DFT results

Task: estimate the HSE06 result for BaSi4O9 in C2 (cell parameters taken from PbSi4O9).
Answer: calculated lowest direct bandgap 6.509 eV, arithmetic mean of the Voigt and Reuss shear moduli 51.28 GPa, modulus of elasticity (Hill average) 139.7 GPa, Poisson's ratio (Hill) 0.362, isotropic aggregate V_P 7.520 km s⁻¹ and shear sound speed (polycrystalline) 3.497 km s⁻¹

Task: estimate the r2SCAN result for Zr3Si2GeN8 in Cm (at 10 GPa).
Answer: volume 11 Å^3/atom

Q: What does r2SCAN give for Ca2SrCuO4 in Cmmm?
A: The volumetric mass density is 4.260 g/cc, the mean NN distance is 2.156 Å, the unit-cell parameter a is 6.280 Å, the b-axis lattice constant is 8.136 Å, the c lattice constant is 4.506 Å and the ⟨d_NN⟩ (Sr site, 4-fold coordination) is 2.269 Å.

Q: What does HSE06 give for HfTi2SnS8 in P3m1?
A: The calculated lowest direct bandgap is 1.400 eV.

Q: What does AM05 give for Mg4La2PtZn in Amm2?
A: The volume is 23 Å^3/atom.

Task: estimate the HSE12s+SOC result for ordered ZrSe1.2Te0.8 in P-3m1 (+1% (0001) biaxial strain).
Answer: N(E) within ~0.4 eV of E_F 0.195 states/eV per atom

Q: What does PBEsol+DMFT give for CaMgCo2Si2 in P-3m1 (under 3 GPa)?
A: The maximum PM-phase persistent d-shell moment is 0.186 μ_B, the maximum short-time (τ = 0) d-shell moment is 1.328 μ_B and the effective mass enhancement is 1.327.

Q: What does HSE06 give for In2Al5As4P3 in R3m (under 1 GPa)?
A: The calculated E_gap is 1.4 eV.

Task: estimate the HISS result for Fe5Al3 in Cmmm (uniaxial strain ∥ [001]: -0.75%).
Answer: calculated E_gap 0.0 eV

Q: What does r2SCAN give for rhodium in R-3m (under 4.5 GPa)?
A: The volume is 14 Å^3/atom.
As measured, Rh (Fm-3m) at ambient pressure has a volume of 13.75 Å³/atom (diffraction).

Q: What does HSE06 give for KYbBr3 in Pm-3m (+0.75% (111) biaxial strain)?
A: The effective mass of electrons is 0.37 mₑ.

Q: What does r2SCAN+rVV10 give for Li2TeS4 in I-42m (remark: doubtful)?
A: The harmonic average of the effective mass of holes over crystal directions is 0.680 mₑ.

Task: estimate the TM result for Sc4P3S in Cmmm (+0.8% (100) biaxial strain).
Answer: N(E) within ~0.2 eV of E_F 0.220 states/eV per atom

Q: What does PBEsol give for SrRuTeO6 in P312?
A: The arithmetic mean of the Voigt and Reuss shear moduli is 44.90 GPa, the modulus of elasticity (Hill average) is 117.4 GPa, the C11 is 218.4 GPa, the C12 is 114.8 GPa, the C13 is 57.79 GPa and the C33 is 106.9 GPa.

Task: estimate the PBEsol result for Sr2Rh2GeSi in P4mm (-2% (001) biaxial strain).
Answer: N(E) within ~0.2 eV of E_F 0.516 states/eV per atom and average in-plane normal stress (+ tensile, − compressive) -2.688 GPa

Task: estimate the r2SCAN result for MnRu3Co2 in Amm2.
Answer: N(E) within ~0.2 eV of E_F 1.090 states/eV per atom

Q: What does GW (G0W0@HSE06) give for LaYIn2O6 in P4/mmm?
A: The calculated E_gap is 3.3 eV.

Task: estimate the revTPSS result for Ca2CdPt4Ge3 in P-4m2.
Answer: heat of formation -0.7 eV/atom

Q: What does PBEsol give for MgRuO4 in I41/amd (remark: doubtful: the gap is so narrow that the bands may be crossed or inverted)?
A: The calculated lowest direct bandgap is 0.025 eV.

Task: estimate the PBEsol result for Ba2CdPb7 in P-4m2 (cell parameters taken from Ba2CdIn7).
Answer: N(E) within ~0.2 eV of E_F 0.405 states/eV per atom

Q: What does r2SCAN give for Ta5TiSi8 in Amm2?
A: The volume is 15 Å^3/atom.

Task: estimate the PBEsol result for Sr2Si3 in Cmcm (+2.4% (001) biaxial strain).
Answer: N(E) within ~0.2 eV of E_F 0.479 states/eV per atom, strain energy 7.828 meV per atom and average in-plane normal stress (+ tensile, − compressive) 2.226 GPa

Q: What does HSE06 give for V3WTi2C6 in P-3m1 (cell parameters taken from Ta3WTi2C6)?
A: The N(E) within ~0.4 eV of E_F is 0.381 states/eV per atom.

Task: estimate the PBEsol result for Ge5Te7 in C2/m.
Answer: volume 26 Å^3/atom